{"compound": "defect chalcopyrite HgIn2Te4", "space_group": "I-4, #82", "method": "DFT-PBEsol", "V/N [Å3/atom]": 34.5, "experiment": "volume = 33.81 Å³/atom (diffraction)"}